Simulation summary

At the r²SCAN level, Ta5Mn (#65) shows a calculated band gap of 0.00 eV.
According to r²SCAN+rVV10, PtTa2Te6 (#12) has a calculated band gap of 0.00 eV.
At the r²SCAN+D3(BJ) level, C10H8BrN3O2 (P21/m) shows a calculated band gap of 2.55 eV.
At the rVV10 level, SiHBr3 (#173) (at 8 GPa) shows a calculated band gap of 3.48 eV.
According to revM06, H4PdO2I2 (#53) (at 2.5 GPa) has a calculated band gap of 3.44 eV.
At the WC level, NbAu2 (#191) (+3% biaxial strain in the (0001) plane) shows a calculated band gap of 0.00 eV.
According to HSE06, CdPbO3 (R-3) has a calculated band gap of 1.24 eV.
According to HSE06+D3, IF5 (iodine(V) fluoride) (#36) has a calculated band gap of 6.57 eV.
At the HSE06 level, Mn7NiN2 (#123) (on the lattice of Mn7PdN2) (remark: doubtful) shows a calculated band gap of 0.00 eV.
At the r²SCAN-L level, CaPt2ZnGe (P4/nmm) (on the lattice of CaPt2ZnSi) shows a calculated band gap of 0.00 eV.
According to AM05, Pt5NiZn4 (#123) has a calculated band gap of 0.00 eV.
At the DD-RSH-CAM level, Cs2AuBi (Cmcm) shows a calculated band gap of 1.42 eV.
At the HSE06 level, Ge2Bi2Te5 (#1) shows a calculated band gap of 0.42 eV.
At the GGA-PBEsol level, BaHgAsF (P4/nmm) shows a calculated band gap of 0.00 eV.
At the B3LYP level, Pb2SnO4 (I4/mmm) (at 3 GPa) shows a calculated band gap of 3.56 eV.
According to GGA-PBEsol, Ta3Sb2 (#166) has a calculated band gap of 0.00 eV.
According to HSE06, In3Ga2P4As (I-4m2) has a calculated band gap of 1.44 eV.
According to HSE06+D3(BJ), C10H4Bi2S2 (#14) (remark: doubtful) has a calculated band gap of 0.42 eV.
At the PBEsol+SOC level, VMn2Ge (#123) shows a calculated band gap of 0.00 eV.
According to HSE06+D3, Sr2TeI2 (R-3m) has a calculated band gap of 3.63 eV.
At the HISS level, C2N2Se (#64) (at 8 GPa) shows a calculated band gap of 4.36 eV.
In the lab, unstrained PbS0.5Se0.5 (alloy, Fm-3m) shows a band gap of 0.33 eV (300 K). According to LDA, Pb2SeS (P4/mmm) (+1.5% biaxial strain in the (001) plane, other dimensions held) has a calculated band gap of 0.00 eV.
At the LDA level, C12H14Ru (#19) (at 3 GPa) shows a calculated band gap of 2.87 eV.
At the WC level, LaY2RhPd2Al3 (Amm2) (-3% uniaxial strain along [001]) shows a calculated band gap of 0.00 eV.
At the HSE06 level, Mn6ZnSn (Pm) (at 4 GPa) shows a calculated band gap of 0.00 eV.
According to LDA, CaMg2Ir (Cmcm) (-1% biaxial strain in the (001) plane) has a calculated band gap of 0.00 eV.
In the lab, unstrained AgGaTe2 (chalcopyrite, I-42d) shows a band gap of 1.32 eV (300 K). According to GGA-PBEsol, chalcopyrite silver gallium ditelluride (+1% uniaxial strain along [110], other dimensions held) has a calculated band gap of 0.24 eV.
According to r²SCAN, Co3Ga2In2 (#166) (-1.5% biaxial strain in the (10-10) plane) has a calculated band gap of 0.00 eV.
According to HSE06, Pb2SnHg2Se5 (I4mm) has a calculated band gap of 0.00 eV.
As measured, Ba2Cu2Cd2S5 (C2/m) has a band gap of 2.21 eV (UV-vis diffuse reflectance). At the r²SCAN+D3(BJ)-ATM level, Ba2Cu2Cd2S5 (C2/m) shows a calculated band gap of 1.56 eV.
At the ωB97X level, Co2P2O7 (P21/c) shows a calculated band gap of 10.19 eV.
At the HSE06 level, La2Au6Al (P-3m1) shows a calculated band gap of 0.00 eV.